Simulation summary

Within HSE06, monoclinic TlHfS2Cl [P21/m] is found to have an a of 8.505 Å, a b lattice parameter of 3.710 Å, a cell length c of 8.930 Å, a theoretical density of 5.878 g/cc, an avg. NN distance rNN of 2.627 Å and an angle between the a and c axes of the conventional cell of 104.6 deg. Within r²SCAN, orthorhombic V3C2N [Immm] (+0.5% (001) biaxial strain) is found to have an a of 2.935 Å, a b lattice parameter of 4.140 Å, a cell length c of 8.763 Å, a theoretical density of 5.953 g/cc, an avg. NN distance rNN of 2.044 Å and a shortest bond length from C to its first coordination sphere of 2.032 Å. HgZnSn2Sb4 [I-4] (at 4.5 GPa) was studied in r²SCAN, where its a equals 6.257 Å, its cell length c equals 12.51 Å, its theoretical density equals 6.720 g/cc, its avg. NN distance rNN equals 2.643 Å and its average distance from the Hg site to its 4 nearest neighbors equals 2.727 Å. hexagonal MgGa5 intermetallic [P-62m] was studied in PBEsol, where its a equals 5.190 Å, its cell length c equals 4.654 Å, its theoretical density equals 5.703 g/cc and its avg. NN distance rNN equals 2.896 Å. Within r²SCAN, trigonal ordered Sn0.25Ge0.125Si0.625 [P3m1] (-0.8% (0001) biaxial strain) is found to have an a of 4.019 Å, a cell length c of 13.47 Å, a theoretical density of 3.969 g/cc, an avg. NN distance rNN of 2.447 Å, a shortest bond length from Ge to its first coordination sphere of 2.409 Å and a longest Ge–X distance (X = first-shell neighbor) of 2.449 Å. Within r²SCAN, Zn2SnSiN4 [I-4] (-2% biaxial strain in the (001) plane) is found to have an a of 4.497 Å, a cell length c of 9.135 Å, a theoretical density of 5.997 g/cc, an avg. NN distance rNN of 1.857 Å, a shortest bond length from Si to its first coordination sphere of 1.750 Å and a longest Si–X distance (X = first-shell neighbor) of 1.750 Å. rhombohedral magnesium lead tin sulfide Mg2Pb2SnS5 [R3m] (-2.4% uniaxial deformation along [0001]) was studied in r²SCAN, where its a equals 3.998 Å, its cell length c equals 48.65 Å, its theoretical density equals 5.490 g/cc, its avg. NN distance rNN equals 2.766 Å, its shortest bond length from Sn to its first coordination sphere equals 2.858 Å and its longest Sn–X distance (X = first-shell neighbor) equals 2.894 Å. NbFeCoSi [F-43m] was studied in r²SCAN, where its a equals 5.837 Å, its theoretical density equals 7.874 g/cc and its avg. NN distance rNN equals 2.528 Å. Within HSE06, AcGaF6 [R-3m] (at 4 GPa) is found to have an a of 7.071 Å, a cell length c of 6.892 Å, a theoretical density of 6.857 g/cc, an avg. NN distance rNN of 1.967 Å, a shortest bond length from Ga to its first coordination sphere of 1.874 Å and a longest Ga–X distance (X = first-shell neighbor) of 1.874 Å. In experiments on Bi2O2Te (I4/mmm), a = 3.98, c = 12.7 Å (tetragonal layered). tetragonal bismuth oxytelluride (Bi2O2Te) [I4/mmm] was studied in r²SCAN, where its a equals 3.989 Å, its cell length c equals 12.79 Å, its theoretical density equals 9.425 g/cc, its avg. NN distance rNN equals 2.561 Å, its shortest bond length from Bi to its first coordination sphere equals 2.341 Å and its longest Bi–X distance (X = first-shell neighbor) equals 2.341 Å. Within r²SCAN, orthorhombic titanium nickel silicide TiNi2Si2 [Fmmm] is found to have an a of 5.074 Å, a b lattice parameter of 5.077 Å, a cell length c of 9.882 Å, a theoretical density of 5.778 g/cc, an avg. NN distance rNN of 2.347 Å and an average nearest-neighbor distance around Ti (CN = 16) of 2.916 Å. Within r²SCAN, hexagonal potassium zinc phosphide KZnP [P-6m2] is found to have an a of 4.051 Å, a cell length c of 5.119 Å, a theoretical density of 3.092 g/cc and an avg. NN distance rNN of 2.715 Å. orthorhombic europium palladium platinum germanide Eu2PdPtGe6 [Amm2] was studied in PBEsol, where its a equals 6.270 Å, its b lattice parameter equals 6.281 Å, its cell length c equals 9.957 Å, its theoretical density equals 8.819 g/cc, its avg. NN distance rNN equals 2.609 Å and its average nearest-neighbor distance around Eu (CN = 17) equals 3.362 Å. Experimentally, GaAs (cubic, F-43m) has a density of 5307 kg/m³ (single crystal). orthorhombic gallium arsenide (GaAs) [Cmc21] was studied in r²SCAN, where its a equals 3.994 Å, its b lattice parameter equals 6.917 Å, its cell length c equals 6.588 Å, its theoretical density equals 5.279 g/cc, its avg. NN distance rNN equals 2.451 Å and its average nearest-neighbor distance around As (CN = 4) equals 2.454 Å. Within r²SCAN, tetragonal yttrium scandium indium nitride YScIn2N4 [P4mm] (-3% uniaxial deformation along [001]) is found to have an a of 3.374 Å, a cell length c of 9.001 Å, a theoretical density of 6.799 g/cc, an avg. NN distance rNN of 2.208 Å, a shortest bond length from N to its first coordination sphere of 2.166 Å and a longest N–X distance (X = first-shell neighbor) of 2.387 Å. hexagonal Mg3Pt2CuGa3 intermetallic [P-62m] was studied in r²SCAN (remark: doubtful: the k-mesh, or the interpolation on it, may be too coarse), where its a equals 6.943 Å and its cell length c equals 3.512 Å. orthorhombic lanthanum fluoride selenide (LaSeF) [Cmcm] was studied in HSE06, where its a equals 5.853 Å, its b lattice parameter equals 12.59 Å, its cell length c equals 4.354 Å, its theoretical density equals 4.905 g/cc, its avg. NN distance rNN equals 2.623 Å and its average nearest-neighbor distance around La (CN = 3) equals 2.459 Å. In the lab, Mg3N2 (Ia-3) shows a density of 2.7 g/cm³. Within r²SCAN, Mg3N2 [P63/mmc] is found to have an a of 3.454 Å, a cell length c of 12.06 Å, a theoretical density of 2.689 g/cc and an avg. NN distance rNN of 2.064 Å. Experiment gives unstrained AlCu (η, C2/m) a density of 5.31 g/cm³. Within r²SCAN, hexagonal AlCu intermetallic [P6/mmm] (-1.2% uniaxial deformation along [1-100]) is found to have an a of 4.956 Å, a theoretical density of 5.069 g/cc, an avg. NN distance rNN of 2.493 Å, a shortest bond length from Al to its first coordination sphere of 2.478 Å, a longest Al–X distance (X = first-shell neighbor) of 2.523 Å and an average transverse strain of 0.403 %. When ScS (Fm-3m) is measured, a = 5.19 Å (NaCl type, 298 K) and the density is 3.59 g/cm³ (pycnometry). Within r²SCAN, rock-salt scandium monosulfide is found to have an a of 5.208 Å, a theoretical density of 3.621 g/cc, an avg. NN distance rNN of 2.604 Å, a shortest bond length from Sc to its first coordination sphere of 2.604 Å and a longest Sc–X distance (X = first-shell neighbor) of 2.604 Å. Within PBEsol, In3SbTe2 [C2/m] is found to have an a of 7.483 Å, a b lattice parameter of 4.331 Å, a cell length c of 10.55 Å, a theoretical density of 7.010 g/cc, an avg. NN distance rNN of 3.028 Å and an average nearest-neighbor distance around Sb (CN = 6) of 2.987 Å. Within r²SCAN, tetragonal HfPdCu intermetallic [I4mm] is found to have an a of 3.379 Å, a cell length c of 8.358 Å, a theoretical density of 12.13 g/cc and an avg. NN distance rNN of 2.764 Å. Within HSE06, monoclinic Cs2Cd2SSe2 [C2/m] is found to have an a of 14.53 Å, a b lattice parameter of 4.452 Å, a cell length c of 8.811 Å, a theoretical density of 4.702 g/cc, an avg. NN distance rNN of 2.810 Å and an angle between the a and c axes of the conventional cell of 122.5 deg. Within HSE06, orthorhombic ordered Sn0.5Si0.5O2 [P2221] is found to have an a of 5.306 Å, a b lattice parameter of 8.207 Å, a cell length c of 5.049 Å, a theoretical density of 3.184 g/cc and an avg. NN distance rNN of 1.721 Å. monoclinic Mo2ReSSe5 [Cm] (-0.8% (001) biaxial strain) was studied in r²SCAN+D3(BJ), where its a equals 5.625 Å, its b lattice parameter equals 9.715 Å, its cell length c equals 6.717 Å, its theoretical density equals 7.569 g/cc, its avg. NN distance rNN equals 2.452 Å and its shortest bond length from S to its first coordination sphere equals 2.359 Å. When PdO (P42/mmc) is measured, a = 3.036, c = 5.327 Å (0% H2O end of hydrated oxide series, X-ray diffraction) and the density is 8.3 g/cm³ (tetragonal, 298 K). Within r²SCAN, tetragonal PdO [P42/mmc] is found to have an a of 3.056 Å, a cell length c of 5.371 Å, a theoretical density of 8.105 g/cc and an avg. NN distance rNN of 2.034 Å. MgCu2SiS3Se [Cm] was studied in r²SCAN, where its a equals 7.730 Å, its b lattice parameter equals 7.719 Å, its cell length c equals 6.440 Å, its theoretical density equals 3.803 g/cc, its avg. NN distance rNN equals 2.240 Å and its angle between the a and c axes of the conventional cell equals 126.3 deg. Within HSE06, monoclinic lutetium bismuth oxide LuBiO4 [C2/c] is found to have an a of 7.186 Å, a b lattice parameter of 11.01 Å, a cell length c of 5.186 Å, a theoretical density of 9.759 g/cc, an avg. NN distance rNN of 2.059 Å and an angle between the a and c axes of the conventional cell of 132.0 deg. trigonal NbWSSe3 [P3m1] was studied in r²SCAN+D3(BJ), where its a equals 3.339 Å, its cell length c equals 12.79 Å, its theoretical density equals 7.341 g/cc, its avg. NN distance rNN equals 2.522 Å, its shortest bond length from S to its first coordination sphere equals 2.435 Å and its longest S–X distance (X = first-shell neighbor) equals 2.435 Å. When unstrained TiSe (NiAs type, P63/mmc) is measured, a = 3.572, c = 6.205 Å. Within PBEsol, hexagonal titanium monoselenide (TiSe) [P63/mmc] (+1% uniaxial deformation along [0001]) is found to have an a of 3.346 Å, a cell length c of 6.828 Å, a theoretical density of 6.362 g/cc, an avg. NN distance rNN of 2.578 Å, a shortest bond length from Se to its first coordination sphere of 2.578 Å and a longest Se–X distance (X = first-shell neighbor) of 2.578 Å. Within r²SCAN, hexagonal ordered Mg0.5Zn0.5O [P63mc] (external pressure of 9 GPa) is found to have an a of 3.178 Å, a cell length c of 10.22 Å, a theoretical density of 4.519 g/cc, an avg. NN distance rNN of 1.932 Å, a shortest bond length from O to its first coordination sphere of 1.925 Å and a longest O–X distance (X = first-shell neighbor) of 1.949 Å. Within r²SCAN+rVV10, trigonal titanium tin platinum sulfide Ti2SnPtS8 [P3m1] is found to have an a of 3.515 Å, a cell length c of 22.78 Å, a theoretical density of 4.537 g/cc and an avg. NN distance rNN of 2.451 Å.